Formula	Symmetry	Case	experiment	Theory	Result
WMo2Ni3Pd3	Pbcm	(100) surface, no spin	-	r2SCAN	surface energy 2.15 J/m2
orthorhombic NaCuO2 (sodium cuprate(III))	Pmmn	-	NaCuO2 (C2/m): volume = 11.44 Å³/atom (diffraction)	r2SCAN+U+rVV10	volume 10.7 Å³/atom
cubic CaMo2O4	Fd-3m	-	-	r2SCAN+U	density 5.15 g/cm³; energy above competing phases 34 meV/atom
orthorhombic Rh7Au5Be10	Amm2	-	-	r2SCAN	density 11.54 g/cm³; energy above competing phases 40 meV/atom; cohesive energy 4.72 eV/atom; states at Fermi level 0.27 per eV per atom